Cs2GeI6 [Fm-3m] / DFT (PBEsol) (remark: without LO-TO splitting) / highest Γ-point phonon frequency 163 cm^-1
Zr2SiN4 [Fd-3m, No. 227] / r2SCAN meta-GGA / Poisson's ratio (Hill) 0.253 / polycrystalline longitudinal elastic wave velocity vl 8.984 km/s / aggregate shear-wave velocity VS 5.168 km/s / θD from elastic constants 750.2 K
Cd2HgZnS4 [P3m1, No. 156], -3% uniaxial deformation along [11-20], cell otherwise fixed / HSE06@PBE / computed electronic band gap 1.60 eV
NbSSe, sheet / DFT (PBEsol) (remark: doubtful) / vacuum work function 5.68 eV
CoAuSn8 [C222, No. 21], uniaxial [100] strain of -2% / DFT (PBEsol) / average volume per atom 23.0 A^3/atom
ordered Ta0.6Nb0.4C [C2/m, No. 12], uniaxial [010] strain of +2% / DFT-LDA / density of electronic states g(E) within roughly 0.2 eV on either side of the Fermi level 0.327 states/eV per atom / energy relative to the unstrained structure 6.963 meV atom⁻¹ / uniaxial stress (tension positive) 9.991 GPa
cubic CsCdBr3 / r2SCAN meta-GGA / unit-cell parameter a 5.549 angstrom / ρ_calc 4.713 g/cc / mean nearest-neighbour distance 3.005 angstrom [measured: a = 5.33 Å (diffraction); CsCdBr3 (hexagonal, P63/mmc): density = 4.77 g/cm³]
HfPtS4 [P2/m, No. 10], -1% (100) biaxial strain / PET-OMAD-S+D3(BJ) (machine-learned potential) / average volume per atom 18.2 A^3/atom
Ta3Al3C5 [P63/mmc] / DFT (PBEsol) / heat of formation -0.31 eV per atom
ZnMn2O4 [Imma, No. 74], -0.5% (001) biaxial strain / PET-OMat-S (machine-learned potential) / average volume per atom 11.3 A^3/atom [measured: unstrained ZnMn2O4 (I41/amd): volume = 10.80 Å³/atom (diffraction)]
InAl5N5Sb [P3m1, No. 156] / r²SCAN+rVV10 / density of electronic states g(E) within roughly 0.4 eV on either side of the Fermi level 0.121 states/eV per atom
ordered MnS0.5Se0.5 [P3m1, No. 156] / DFT (PBE) (remark: not the ground state) / average volume per atom 24.6 A^3/atom
ordered W0.5Mo0.5O3 [Pm, No. 6] / rev-vdW-DF2 / computed electronic band gap 1.36 eV
ordered SnSe0.25S0.75 [Pm-3m, No. 221] / DFT (PBEsol) / ρ_calc 5.554 g/cc / mean nearest-neighbour distance 2.896 angstrom / unit-cell parameter a 5.792 angstrom / Sn-site bond length averaged over the 6 nearest neighbours 2.896 angstrom
PbCaO2 [Pmma, No. 51] / DFT (PBE) / average electron effective mass 0.26 m_e
FeNbO4 [Cmmm, No. 65], non-spin-polarized / DFT (PBEsol) / unit-cell parameter a 6.337 angstrom / unit cell dimension b 6.444 angstrom / c 2.977 angstrom / ρ_calc 5.812 g/cc / mean nearest-neighbour distance 1.916 angstrom
HfTi2TaO8 [Imm2, No. 44] / MACE-MPA-0 (machine-learned potential) / K0 192 GPa
HfZrCN [P4/mmm, No. 123] / PET-OMAD-S (machine-learned potential) / K0 237 GPa
Co2OSeI2 [Pmm2] / rev-vdW-DF2 / ρ_calc 6.294 g/cc / mean nearest-neighbour distance 2.391 angstrom / unit-cell parameter a 3.762 angstrom / unit cell dimension b 3.783 angstrom / c 8.650 angstrom / mean first-shell distance at the Co site 2.218 angstrom
ZnGeO2 [P4/nmm] / rVV10 (remark: doubtful) / mh* (harmonic average over directions) 0.931 m_e
LiPbTiH6 [F-43m, No. 216], +2% (001) biaxial strain / DFT (PBE) / ρ_calc 4.146 g/cc / mean nearest-neighbour distance 1.933 angstrom / shortest Li–neighbor distance in the first coordination shell 1.862 angstrom / first-shell Li bond distance (max.) 1.965 angstrom / (001) out-of-plane strain -1.261 %
CSi11 [P3m1, No. 156] / DFT (PBEsol) / ρ_calc 2.411 g/cc / mean nearest-neighbour distance 2.235 angstrom / unit-cell parameter a 3.726 angstrom / c 18.39 angstrom / C-site bond length averaged over the 4 nearest neighbours 2.141 angstrom
delta-AuSn [P63/mmc] / PET-MAD-S 1.6 (machine-learned potential) / average volume per atom 23.0 A^3/atom [measured: volume = 22.35 Å³/atom (diffraction)]
ordered Ga0.6Al0.4P [R3m, No. 160], at the lattice parameters of Ga3Al2As5 / DFT (PBE) / lowest zone-center optical phonon frequency (negative if imaginary) 57.60 cm^-1